Computed values

As measured, La (Fm-3m) has a volume of 37.30 Å³/atom (diffraction).
Task: estimate the r²SCAN result for hcp La [P63/mmc].
Answer: volume 37.9 Å³/atom